Simulation summary

Measurements on Mn2As2O7 (C2/m) find a volume of 12.57 Å³/atom (295 K, diffraction). At the r²SCAN+U level, Mn₂As₂O₇ [P-31m, trigonal] shows a volume of 14.6 Å^3/atom. At the r2SCAN level, RbMnO2 [P-62c] shows a volume of 21.6 Å^3/atom.